revTPSS predicts that cesium silver bismuth chloride double perovskite (#225) has a volume of 31.9 Å³/atom. In the lab, it shows a volume of 31.43 Å³/atom (293 K, diffraction).
DFT (LDA) gives Mg7Si4O16H2 (#5) a lattice constant a of 10.080 Å, a lattice constant b of 11.483 Å, a lattice constant c of 5.614 Å and a cell angle β of 126.57 degrees.